Simulation summary

According to PET-OMat-S (machine-learned potential), YLuSi2 in Amm2 has a cell volume per atom of 21.0 Å³ per atom.
According to LDA, triclinic C7H6N4S in P-1 has a cell volume per atom of 9.8 Å³ per atom. In the lab, it shows a volume of 11.13 Å³/atom (100 K, diffraction).